Simulation summary

## ordered Mg0.4Zn0.6O in Cm, sheared by +4.5% between the [010] and [001] axes
PBEsol+D3(BJ) results
computed electronic band gap: 1.59 eV
experiment: Mg0.4Zn0.6O (alloy, wurtzite, P63mc): optical gap = 4.35 eV (film, 298 K, approximate, excitonic absorption edge, barrier layers, optical transmittance)

## CuP2 in P21/c, +0.75% shear strain between [010] and [001]
DFT-LDA results
computed electronic band gap: 0.79 eV
experiment: unstrained CuP2 (P21/c): band gap = 1.55 eV (optical absorption edge at room temperature)